Simulation summary

## cinnabar-type mercuric selenide
r²SCAN+rVV10 results
rigidity modulus: 14.1 GPa
modulus of elasticity: 35.8 GPa
transverse contraction ratio: 0.27
calculated density: 8.89 g/cc
bulk modulus (K): 25.1 GPa
AU: 2.3
measured: HgSe (F-43m): shear modulus 14.8 GPa (isotropic average of measured elastic constants), Poisson's ratio 0.361 (isotropic average of measured elastic constants); HgSe (sphalerite, F-43m): density 8.25 g/cm³; HgSe (zincblende, F-43m): bulk modulus 51.7 GPa

## TiCoIn in P-62m
DFT-r2SCAN results
rigidity modulus: 40.5 GPa
modulus of elasticity: 110 GPa
transverse contraction ratio: 0.36
calculated density: 7.79 g/cc
bulk modulus (K): 130 GPa
AU: 2.5

## La2Rh4SnGe3 in P-4m2
DFT-r2SCAN results
rigidity modulus: 46.2 GPa
modulus of elasticity: 125 GPa
transverse contraction ratio: 0.35
calculated density: 8.82 g/cc
bulk modulus (K): 135 GPa
AU: 0.21

## perovskite-type Rh₃NdB
DFT-r2SCAN results
rigidity modulus: 83.5 GPa
modulus of elasticity: 218 GPa
transverse contraction ratio: 0.30
calculated density: 10.2 g/cc
bulk modulus (K): 185 GPa
AU: 0.23